* RbKO (P4/nmm): r²SCAN volume 22 Å³/atom
* B19 TiPd: r²SCAN volume 16 Å³/atom; vs measured: TiPd (Pm-3m): volume = 16.08 Å³/atom (diffraction)
* LaRe2Ga2C (P4/mmm): r²SCAN volume 16 Å³/atom
* Hg2BO3 (P-1): r²SCAN+D4 volume 16 Å³/atom
* Ca2Pb7F18 (P4_2/mnm): GGA-PBEsol volume 16 Å³/atom
* Nd2UO6 (P-3m1): r²SCAN volume 14 Å³/atom
* BiTi2NCl2 (P2/m): optB86b-vdW volume 20 Å³/atom
* YScS3 (Cmcm): r²SCAN+rVV10 volume 20 Å³/atom